Simulation summary

Q: What does r²SCAN give for iridium diselenide (space group P-3m1)?
A: The theoretical band gap is 0.25 eV.
When IrSe2 (Pnma) is measured, the optical gap is 1.0 eV (300 K, direct, approximate).

Task: estimate the r²SCAN result for NaPb3PmO5 (space group P21/m) (remark: 4f levels left out).
Answer: theoretical band gap 1.99 eV

Task: estimate the r²SCAN result for Mn2FeAl8 (space group Cmcm).
Answer: theoretical band gap 0.00 eV

Q: What does HSE give for Zn4B6O13 (space group I-43m)?
A: The theoretical band gap is 5.44 eV.
Experimentally, it has a band gap of 5.8 eV.

Task: estimate the DD-r2SCANH with spin-orbit coupling result for LuYMgSnO6 (space group P21).
Answer: theoretical band gap 7.09 eV

Task: estimate the r2SCANh result for Li2CuVO4 (space group Pna21).
Answer: theoretical band gap 2.33 eV

Task: estimate the r²SCAN result for bcc chromium (spin polarisation off).
Answer: theoretical band gap 0.00 eV
Experiment gives Cr (Im-3m) a band gap of 0 eV (a metal, no gap).

Task: estimate the HSE result for Cs2PbO3 (space group Cmcm).
Answer: theoretical band gap 2.95 eV

Q: What does r²SCAN give for Cr2Si (space group P42/mmc)?
A: The theoretical band gap is 0.00 eV.

Task: estimate the r²SCAN result for Sr4CoFeN4 (space group Amm2).
Answer: theoretical band gap 0.41 eV

Task: estimate the r2SCAN+U result for V2SiO4 (space group Fddd).
Answer: theoretical band gap 2.26 eV

Task: estimate the GW (G0W0 from HSE06) result for digallium pentatelluride (space group I4/m).
Answer: theoretical band gap 1.74 eV
In experiments on Ga2Te5 (I4/m), the smallest direct gap is 1.36 eV (film, optical absorption corrected for scattering).

Task: estimate the HSE result for KBiTc2O6 (space group R3).
Answer: theoretical band gap 2.33 eV

Q: What does r2SCAN+rVV10 give for In2SbTe5 (space group P-3m1)?
A: The theoretical band gap is 0.00 eV.

Q: What does HSE give for zirconia (space group Cmcm)?
A: The theoretical band gap is 4.67 eV.
In the lab, ZrO2 (phase not stated) shows a band gap of 5.8 eV (indirect).

Q: What does r²SCAN give for Gd4O5 (space group P-3m1)?
A: The theoretical band gap is 0.99 eV.

Q: What does r²SCAN give for CuScO (space group R3)?
A: The theoretical band gap is 0.00 eV.

Task: estimate the r2SCAN+rVV10 result for SmBe2ScS5 (space group Cm) (remark: 4f levels left out).
Answer: theoretical band gap 0.32 eV

Q: What does r2SCAN+rVV10 give for SbTe3 (space group R-3m)?
A: The theoretical band gap is 0.00 eV.

Q: What does r²SCAN give for MgReN3 (space group Cc)?
A: The theoretical band gap is 1.95 eV.

Q: What does HSE give for Al12O17 (space group P63/mmc)?
A: The theoretical band gap is 4.47 eV.

Q: What does HSE give for RbKAuBi (space group Pbcm)?
A: The theoretical band gap is 1.53 eV.

Task: estimate the r²SCAN result for Ti7CrAl4N4 (space group P63mc).
Answer: theoretical band gap 0.00 eV

Q: What does r²SCAN give for Mn2GeC (space group P63/mmc)?
A: The theoretical band gap is 0.00 eV.